According to PET-OMAD-S (machine-learned potential), RbLaSe2 in R-3m, no. 166 has a bulk modulus K of 34 GPa.
According to HSE03, Po in R-3m has a bulk modulus K of 51 GPa.
At the hybrid DFT (HSE06) level, Ti2WP2 in P4/mbm, no. 127 shows a bulk modulus K of 202 GPa.
At the DFT (r2SCAN) level, ScTiPbN in P-3m1, no. 164 shows a bulk modulus K of 119 GPa.
According to PET-OMat-S (machine-learned potential), SmPdGe in Cmcm, no. 63 has a bulk modulus K of 88 GPa.
According to hybrid DFT (HSE06), antiperovskite Co3CuN has a bulk modulus K of 197 GPa.
At the DFT (r2SCAN) level, TiAl4 in I4/m, no. 87 shows a bulk modulus K of 105 GPa.
Experimentally, RuB (P-6m2) has a bulk modulus of 261 GPa (powder). At the DFT (r2SCAN) level, RuB in Immm, no. 71 shows a bulk modulus K of 306 GPa.